| compound | symmetry | system | theory | theoretical QP gap at the G0W0 level [eV] | observed |
|---|---|---|---|---|---|
| BiSc$_{3}$S$_{6}$ | No. 15 | against: Si | G0W0@r²SCAN | 2.89 | - |
| stannous sulfate (SnSO$_{4}$) | No. 62 | - | G0W0@r²SCAN | 6.56 | - |
| SbSiTe₃ | R-3, No. 148 | - | G0W0@r²SCAN | 0.84 | band gap = 0.6 eV (powder, optical absorption edge) |
| Mg$_{2}$HgCdSe$_{4}$ | No. 121 | atoms: as cut | G0W0@r²SCAN | 2.38 | - |
| Cd₄S₂SeTe | I4̄2m | - | G0W0@r²SCAN | 1.82 | - |
| Cd$_{5}$OS$_{4}$ | No. 82 | - | G0W0@r²SCAN | 1.87 | - |